First-principles data

AgLi5AlSn (space group R3m), In substituting for Ag, 1 in 4 by PET-OMAD-S (machine-learned potential) -> substitution energy E_sub 0.0 eV
alpha-germanium(II) telluride (11-20), 12.5 Å film by MACE-MPA-0 (machine-learned potential) -> E_surf 0.3 J m-2
Ga5AlN6 (space group R3), Fe substituting for Ga (site 1 of 3), 20% Fe by vdW-DF-C09 -> total spin magnetic moment of the cell 5 Bohr magnetons, maximum local spin moment 3.852 Bohr magnetons
rock-salt PbTe (space group Fm-3m), neutral Pb vacancy, 32-atom cell, Pb-rich by PET-OMat-S (machine-learned potential) -> energy of formation 1.7 eV
orthorhombic SiGeO4 (space group No. 20) by DFT-PBEsol -> enthalpy of formation -2.2 eV/atom
orthorhombic Ti2Pd3 (001) (space group No. 63), 9.1 Å film by DFT-PBE -> vacuum work function 4.0 eV
cubic MnNi2Al (110) (space group No. 225), 6.1 Å film by DFT-PBEsol -> mean nearest-neighbor separation 2.427 Å, height difference between the highest and lowest nuclei in the film 4.140 Å, min. internuclear distance 2.370 Å
trigonal NiZnGaBi (space group No. 156) by DFT (LDA) -> enthalpy of formation -0.1 eV/atom
tetragonal CsRbSnBr4Cl2 (space group No. 119) by TPSS (remark: doubtful: it includes the strain energy of another functional's geometry) -> E_mix (ref. CsRbSnBr6 and CsRbSnCl6, both F-43m) 2.925 meV atom⁻¹
tetragonal Ti4CN (space group No. 119) by DFT-PBE -> electronic density of states near the Fermi level (within about 0.2 eV) 0.518 states/eV per atom
rhombohedral Au2In3Sb (space group No. 160), Zn_In (site 1 of 3), 1 in 12 by DFT-PBE (remark: doubtful: it includes the strain energy of another functional's geometry) -> substitution energy E_sub 0.2 eV
LiMgCo12P8 (space group P-6m2) by PET-OMat-S (machine-learned potential) -> Hill-averaged shear modulus G_H 98.25 GPa, Young's modulus E in the Hill approximation 252.2 GPa, second-order elastic constant C11 343.0 GPa, second-order elastic constant C12 120.5 GPa, second-order elastic constant C13 135.6 GPa, second-order elastic constant C33 284.6 GPa
orthorhombic PtPdGe2 (010) (space group No. 26), 12.5 Å film by DFT-PBE -> electronic density of states near the Fermi level (within about 0.2 eV) 0.501 states/eV per atom
Pb2TeS (space group P4/mmm) by PET-OMat-S (machine-learned potential) -> E_mix (ref. PbS and PbTe, both Fm-3m) 76.82 meV atom⁻¹
orthorhombic SnGe7 (space group No. 38), V_Sn^×, 32-atom cell by optB88-vdW -> electronic density of states near the Fermi level (within about 0.4 eV) 0.185 states/eV per atom
trigonal MgZn2S2Se (space group No. 156) by PET-OMAD-S+D3(BJ) (machine-learned potential) (remark: without LO-TO splitting) -> top zone-centre optical mode 371 cm^-1
CoAg (space group R-3m) by DFT-PBEsol -> a 2.672 Å, c 13.34 Å
GeCrTe3, Te_Cr^× in a sheet, 30-atom cell by DFT (LDA) -> calculated max. energy gap near E_F 0.433 eV, calculated electronic gap between occupied and empty levels 0.000 eV
monoclinic cobalt diantimonide (001) (space group No. 14), 5.8 Å film by DFT-PBE -> vacuum work function 4.2 eV
orthorhombic perovskite barium metatitanate, Fe_Ti, 1 in 6 by DFT-PBE -> a 3.979 Å, lattice parameter b 5.827 Å, c 5.827 Å, mean dopant-site bond length (CN = 4) 1.913 Å, change in cell volume per atom -0.369 %
monoclinic Mg2Zn2CdO5 (space group No. 8) by DFT-PBEsol -> enthalpy of formation -1.9 eV/atom
rhombohedral InGaO3 (space group No. 155) by MACE-MPA-0 (machine-learned potential) -> volume per atom 12 A^3/atom [lab value: InGaO3 (P63/mmc): volume 11.42 Å³/atom (diffraction)]
HfNbC2 (space group R-3m), (10-10) surface, 4.6 Å film by DFT-PBEsol -> electronic density of states near the Fermi level (within about 0.2 eV) 0.578 states/eV per atom
hexagonal Sb2Ge3O9 (space group No. 176), two-dimensional structure, 1 layer by DFT (LDA) -> cleavage energy 0.8 J m-2